NbPtAl (space group F-43m) by PET-MAD-S 1.6 (machine-learned potential) -> volume 18 Å³ per atom
Pt2SiGe3 (space group P3m1) by r2SCAN -> density 8.225 g/cm³, mean distance to the nearest neighbour 2.385 Å, lattice constant a 3.878 Å, lattice constant c 9.860 Å, mean distance from the Pt site to its 4 nearest neighbours 2.408 Å
GaAlAsBi (space group R3m) by r2SCAN -> volume 27 Å³ per atom
Bi4O7 (space group P-1) by GW (G0W0 from r2SCAN) -> computed band gap 2.3 eV [measured: band gap 1.82 eV (powder, UV-vis diffuse reflectance)]
α-HgS, +0.75% shear, axes [0001] and [1-100] by r2SCAN+D3(BJ) -> lowest optical phonon at the zone centre (negative if imaginary) 36.38 cm⁻¹
ErZrTi2P2 (space group I4mm) by PET-OMat-S (machine-learned potential) (remark: without LO-TO splitting) -> highest zone-center phonon frequency 328 cm⁻¹
Pt4AgTiCu4 (space group Pmmm), -3% equibiaxial strain in (100) by r2SCAN -> lowest optical phonon at the zone centre (negative if imaginary) 46.33 cm⁻¹
ScPd2Ag (space group P4/mmm) by r2SCAN -> volume 16 Å³ per atom
PbSi3Ge4 (space group Pm) by GFN1-xTB (tight binding) -> volume 25 Å³ per atom
TeCl3 (space group Cm) by rVV10 (remark: without LO-TO splitting) -> highest zone-center phonon frequency 294 cm⁻¹
ScTaO4 (space group C2/c), in the unit cell of LuTaO4 by PBEsol -> mean distance to the nearest neighbour 1.965 Å, mean distance from the Sc site to its 8 nearest neighbours 2.307 Å
Ag2CdGeS3Se (space group Cm) by PBEsol -> shear modulus (Hill average) 16.89 GPa, Young's modulus (Hill average) 46.42 GPa, Poisson's ratio (Hill average) 0.374, longitudinal speed of sound in a polycrystal 4.024 km/s, transverse speed of sound in a polycrystal 1.804 km/s
LaYAuGe (space group Amm2) by PBEsol -> formation energy -0.8 eV per atom
Sr3Al2Se6 (space group I4/mmm) by MACE-MPA-0 (machine-learned potential) -> shear modulus (Hill average) 15.41 GPa, Young's modulus (Hill average) 41.70 GPa, elastic constant C11 61.32 GPa, elastic constant C12 50.24 GPa, elastic constant C13 27.06 GPa, elastic constant C33 93.77 GPa
LuGaO3 (space group R32) by PET-MAD-S 1.6 (machine-learned potential) -> lowest optical phonon at the zone centre (negative if imaginary) 131.4 cm⁻¹, mean lattice thermal conductivity at 300 K 4.490 W/(m K), lattice thermal conductivity across the c axis at 300 K 4.741 W/(m K), lattice thermal conductivity along the c axis at 300 K 3.989 W/(m K), mean lattice thermal conductivity at 300 K with a single isotope of each element 4.495 W/(m K)
ZnInAlSe3S (space group P1) by HSE06 -> formation energy -0.9 eV per atom
Rh7Co (space group Fm-3m) by HSE06 (remark: not the ground state) -> formation energy -0.1 eV per atom
TaWAs2 (space group Imm2), in the unit cell of TaNbAs2 by LDA -> density of states within about 0.2 eV of the Fermi level 0.384 states/eV per atom, mean Fermi velocity 4.698 10⁵ m/s
In2Al4P5Sb (space group P3m1) by r2SCAN (remark: doubtful) -> lattice thermal conductivity along the c axis at 300 K 11.23 W/(m K)
beta-PbO2, -2.4% equibiaxial strain in (100) by PET-OMAD-S (machine-learned potential) -> energy relative to the unstrained cell 7.427 meV/atom, mean in-plane stress, positive in tension -3.758 GPa
GaB2P3 (space group P3m1) by r2SCAN -> mean electron effective mass 0.33 electron masses
Co6In2CN (space group Fm-3m) by PBEsol -> net magnetic moment 0.4 μB per atom
Hf2ZrSnSe8 (space group P3m1) by HLE16 -> mean electron effective mass 0.69 electron masses
Sn5GeSi4C2 (space group Cm), -2% biaxial strain in the (001) plane by r2SCAN (remark: without LO-TO splitting) -> highest zone-center phonon frequency 811 cm⁻¹